{"formula": "n = 2 Ruddlesden–Popper Sr3Ti2O7", "case": "r2SCAN-optimized structure", "xc": "DD-r2SCANH with spin-orbit coupling", "theoretical direct band gap [eV]": 4.35}
{"formula": "spinel-type K2Hg(CN)4", "xc": "vdW-DF3-opt2", "theoretical direct band gap [eV]": 5.84}
{"formula": "Ge1 Hf1 O4", "sg": "I41/a, tetragonal", "xc": "HSEsol", "theoretical direct band gap [eV]": 6.43}
{"formula": "Co1 Cu2 S4 Sn1", "sg": "I-42m, tetragonal", "xc": "HSE06+D3", "remark": "D3 may have made this false", "theoretical direct band gap [eV]": 1.83}
{"formula": "orthorhombic EuF3", "xc": "r2SCANh", "theoretical direct band gap [eV]": 3.21}
{"formula": "stibiocolumbite (NbSbO4)", "xc": "HSEsol", "theoretical direct band gap [eV]": 3.77, "observed": "band gap 3.12 eV (powder)"}
{"formula": "rock-salt VO", "sg": "Fm-3m, cubic", "case": "geometry optimized at the r²SCAN+U level", "xc": "CAM-B3LYP", "theoretical direct band gap [eV]": 7.03}
{"formula": "marcasite-type RuSb2", "xc": "B3LYP", "theoretical direct band gap [eV]": 1.30, "observed": "smallest direct gap 0.79 eV (orthorhombic marcasite-type, single crystal, along c, infrared reflectivity)"}
{"formula": "cubic SrF2", "xc": "LAK", "theoretical direct band gap [eV]": 7.29}
{"formula": "Hf1 O3 Sr1", "sg": "Pnma, orthorhombic", "xc": "PBE", "theoretical direct band gap [eV]": 4.22, "observed": "Hf1 O3 Sr1 (Pnma): band gap 6.1 eV (film, spectroscopic ellipsometry)"}
{"formula": "sulvanite Cu3NbSe4", "xc": "revPBE", "theoretical direct band gap [eV]": 1.82, "observed": "smallest direct gap 2.45 eV (powder, optical absorption)"}
{"formula": "olivine-type Cd2GeO4", "sg": "Pnma", "case": "on the r2SCAN structure", "xc": "DD-r2SCANH with spin-orbit coupling", "theoretical direct band gap [eV]": 3.97}